compound, symmetry, system, theory, calculated band gap [eV], lab value
monoclinic HfZr2VN4, C2, moments aligned ferromagnetically, HISS, 0.00, -
rhombohedral LaInS2, R-3m, under an applied pressure of 1 GPa, DFT-PBEsol, 1.11, -
Ga2Te5, I4/m, +3.38% shear strain between [001] and [100], RS-DDH, 1.43, "Ga2Te5 (I4/m): smallest direct gap = 1.36 eV (film, optical absorption corrected for scattering)"
tetragonal BaLa2FeS5, I4/mcm, moments aligned ferromagnetically, DFT-PBEsol, 0.00, -
cubic MnAu2Ga, Fm-3m, -, DFT-r2SCAN, 0.00, -
hexagonal Hf3Ti3Ge2Si, P-62m, -, BEEF-vdW, 0.00, -
Ta2Re2STe7, P3m1, on the lattice of V2Re2STe7, DFT-r2SCAN, 0.00, -
hexagonal La2N, P63mc, -, DFT-r2SCAN, 0.00, -
8H-SiC, -, -2.4% (11-20) biaxial strain, DFT-PBEsol, 1.33, "unstrained SiC (8-layer polytype, P63mc): band gap = 2.8 eV (optical)"
tetragonal Ba4ZnO5, I4, -, DFT-PBEsol, 2.32, -
monoclinic C6H7N3O3, P21/c, "under biaxial strain of +1.6% in the (001) plane, other dimensions fixed", RS-DDH, 5.89, -
hexagonal Pd2BiTe, P-6m2, "uniaxial [1-100] strain of +2.4%, laterally clamped", HISS, 0.00, -